Calculated properties

monoclinic RuCo5Ni (space group Cm) (-1.2% axial strain in the [010] direction) was studied in GGA-PBE, where its unit-cell edge length a equals 8.390 Å, its b-axis lattice constant equals 2.498 Å, its cell length c equals 7.601 Å, its theoretical density equals 9.524 g/cc, its mean nearest-neighbor separation equals 2.487 Å and its min. Ni–1NN distance equals 2.481 Å.

Within GGA-PBEsol, tetragonal MnNb2O6 (space group P42/mnm) (+0.8% axial strain in the [110] direction) is found to have a unit-cell edge length a of 4.757 Å, a cell length c of 9.181 Å, a theoretical density of 5.383 g/cc, a mean nearest-neighbor separation of 2.001 Å, a min. O–1NN distance of 1.986 Å and a d_max from O to its first coordination shell of 2.132 Å. When unstrained MnNb2O6 (columbite, Pbcn) is measured, the density is 5.26 g/cm³ (pycnometry).

Within GGA-PBE, tetragonal Ca2FeMoBi4 (space group P-4m2) (P = 4.5 GPa) is found to have a unit-cell edge length a of 4.345 Å, a cell length c of 10.39 Å, a theoretical density of 9.040 g/cc, a mean nearest-neighbor separation of 2.961 Å, a min. Mo–1NN distance of 2.785 Å and a d_max from Mo to its first coordination shell of 3.072 Å.

Within GGA-PBE, Hf2NS (space group Pmm2) is found to have a unit-cell edge length a of 3.129 Å, a b-axis lattice constant of 3.249 Å, a cell length c of 5.811 Å, a theoretical density of 11.33 g/cc and a mean nearest-neighbor separation of 2.411 Å.

Within r²SCAN, orthorhombic ordered Hf0.5Ti0.5O2 (space group Pmmm) (biaxial ε∥ = -2%, (001) plane) is found to have a unit-cell edge length a of 3.036 Å, a b-axis lattice constant of 6.516 Å, a cell length c of 6.736 Å, a theoretical density of 7.235 g/cc, a mean nearest-neighbor separation of 1.975 Å and a min. Ti–1NN distance of 1.917 Å. As measured, unstrained Hf0.5Ti0.5O2 (Pbcn) has a density of 7.21 g/cm³.

monoclinic GaAl2B3N6 (space group Cm) (-1.5% axial strain in the [100] direction) was studied in GGA-PBEsol, where its unit-cell edge length a equals 10.41 Å, its b-axis lattice constant equals 2.835 Å, its cell length c equals 6.855 Å, its theoretical density equals 4.078 g/cc, its mean nearest-neighbor separation equals 1.661 Å and its min. Ga–1NN distance equals 1.836 Å.

Within GGA-PBEsol, hexagonal WO3 (space group P6/mmm) (P = 6 GPa) is found to have a unit-cell edge length a of 7.323 Å, a cell length c of 3.777 Å, a theoretical density of 6.583 g/cc, a mean nearest-neighbor separation of 1.890 Å, a min. W–1NN distance of 1.889 Å and a d_max from W to its first coordination shell of 1.891 Å. In experiments on WO3 (P21/c) at ambient pressure, the density is 7.16 g/cm³ (crystalline, approximate). In experiments on WO3 (P6/mmm) at ambient pressure, a = 7.298, c = 3.899 Å (powder, diffraction).

Within r²SCAN, trigonal HgCd3S2Se2 (space group P3m1) (biaxial ε∥ = +1%, (0001) plane) is found to have a unit-cell edge length a of 4.305 Å, a cell length c of 13.77 Å, a theoretical density of 5.710 g/cc, a mean nearest-neighbor separation of 2.600 Å, a min. Se–1NN distance of 2.644 Å and a d_max from Se to its first coordination shell of 2.669 Å.

Within PBE+D3(BJ), W3MoS4Se4 (space group P3m1) (-1.2% uniaxial strain along [1-100]) is found to have a unit-cell edge length a of 3.186 Å, a cell length c of 24.96 Å, a theoretical density of 8.198 g/cc, a mean nearest-neighbor separation of 2.451 Å, a min. W–1NN distance of 2.403 Å and a d_max from W to its first coordination shell of 2.532 Å.

orthorhombic CdZnSSe (space group Pmm2) (biaxial ε∥ = +0.75%, (100) plane) was studied in GGA-PBEsol, where its unit-cell edge length a equals 3.976 Å, its b-axis lattice constant equals 4.085 Å, its cell length c equals 5.830 Å, its theoretical density equals 5.065 g/cc, its mean nearest-neighbor separation equals 2.426 Å and its min. Cd–1NN distance equals 2.533 Å.

monoclinic Sn6SSe2Te3 (space group C2/m) (biaxial ε∥ = +1%, (001) plane) was studied in GGA-PBEsol, where its unit-cell edge length a equals 7.538 Å, its b-axis lattice constant equals 13.06 Å, its cell length c equals 7.353 Å, its theoretical density equals 6.276 g/cc, its mean nearest-neighbor separation equals 2.983 Å and its min. Se–1NN distance equals 2.987 Å.

monoclinic MgZnSi2N4 (space group P21) (-0.8% axial strain in the [100] direction) was studied in GGA-PBEsol, where its unit-cell edge length a equals 5.211 Å, its b-axis lattice constant equals 5.025 Å, its cell length c equals 6.368 Å, its theoretical density equals 4.021 g/cc, its mean nearest-neighbor separation equals 1.818 Å and its min. Mg–1NN distance equals 2.055 Å.

Within GGA-PBEsol, monoclinic Cs6ZnSnS6 (space group Cm) (biaxial ε∥ = -1.2%, (100) plane) is found to have a unit-cell edge length a of 9.230 Å, a b-axis lattice constant of 13.52 Å, a cell length c of 8.078 Å, a theoretical density of 3.985 g/cc, a mean nearest-neighbor separation of 2.773 Å and a min. Sn–1NN distance of 2.383 Å.

orthorhombic Au3CuSn4 (space group Pmma) was studied in GGA-PBEsol, where its unit-cell edge length a equals 5.446 Å, its b-axis lattice constant equals 4.230 Å, its cell length c equals 14.96 Å, its theoretical density equals 10.88 g/cc and its mean nearest-neighbor separation equals 2.739 Å.

Within PBE+D3(BJ), hexagonal ordered NbS0.5Se1.5 (space group P-6m2) (biaxial ε∥ = +1%, (0001) plane) is found to have a unit-cell edge length a of 3.432 Å, a cell length c of 24.66 Å, a theoretical density of 6.005 g/cc, a mean nearest-neighbor separation of 2.559 Å, a min. Se–1NN distance of 2.596 Å and a d_max from Se to its first coordination shell of 2.615 Å.

Within GGA-PBE, tetragonal PtSi4 (space group P4/nbm) is found to have a unit-cell edge length a of 5.749 Å, a cell length c of 4.618 Å, a theoretical density of 6.690 g/cc, a mean nearest-neighbor separation of 2.507 Å, a min. Si–1NN distance of 2.507 Å and a d_max from Si to its first coordination shell of 3.118 Å.

rhombohedral MnFeCo3Ni3 (space group R-3m) (biaxial ε∥ = +1.6%, (0001) plane) was studied in GGA-PBEsol, where its unit-cell edge length a equals 5.000 Å, its cell length c equals 12.04 Å, its theoretical density equals 8.856 g/cc, its mean nearest-neighbor separation equals 2.473 Å, its min. Fe–1NN distance equals 2.473 Å and its d_max from Fe to its first coordination shell equals 2.500 Å.

trigonal ordered W0.5Mo0.5N (space group P3m1) (biaxial ε∥ = -3%, (0001) plane) was studied in GGA-PBE, where its unit-cell edge length a equals 2.775 Å, its cell length c equals 11.72 Å, its theoretical density equals 13.08 g/cc, its mean nearest-neighbor separation equals 2.145 Å, its min. N–1NN distance equals 2.119 Å and its d_max from N to its first coordination shell equals 2.235 Å.

Within PBE+U, orthorhombic KCoAlF6 (space group Imma) is found to have a unit-cell edge length a of 7.133 Å, a b-axis lattice constant of 7.168 Å and a cell length c of 10.20 Å.

Within GGA-PBE, orthorhombic Al3O4 (space group Imma) (P = 6 GPa) is found to have a unit-cell edge length a of 5.500 Å, a b-axis lattice constant of 6.033 Å, a cell length c of 8.037 Å, a theoretical density of 3.610 g/cc, a mean nearest-neighbor separation of 1.908 Å and a min. Al–1NN distance of 1.876 Å.

4H-SnS2 (space group P63mc) was studied in r2SCAN+D3(BJ), where its unit-cell edge length a equals 3.658 Å, its cell length c equals 11.89 Å, its theoretical density equals 4.404 g/cc and its mean nearest-neighbor separation equals 2.568 Å. In the lab, it shows a = 3.65, c = 11.8 Å (berndtite-4H). In the lab, SnS2 (P-3m1) shows a density of 4.6 g/cm³.

Within r2SCAN+D3(BJ), tetragonal AgAlO2 (space group I4mm) (P = 8 GPa) is found to have a unit-cell edge length a of 3.590 Å, a cell length c of 7.873 Å, a theoretical density of 5.460 g/cc, a mean nearest-neighbor separation of 1.929 Å and a shortest interatomic distance involving Ag of 2.328 Å.

TaVN2 (space group Imm2) (-4.5% uniaxial strain along [010]) was studied in GGA-PBE, where its unit-cell edge length a equals 2.901 Å, its b-axis lattice constant equals 10.63 Å, its cell length c equals 4.981 Å, its theoretical density equals 11.24 g/cc, its mean nearest-neighbor separation equals 2.096 Å and its min. V–1NN distance equals 2.094 Å.

orthorhombic Sn2GeSiO8 (space group Cmmm) was studied in GGA-PBEsol, where its unit-cell edge length a equals 6.362 Å, its b-axis lattice constant equals 6.491 Å, its cell length c equals 6.021 Å, its theoretical density equals 6.226 g/cc, its mean nearest-neighbor separation equals 1.865 Å and its min. Ge–1NN distance equals 1.857 Å.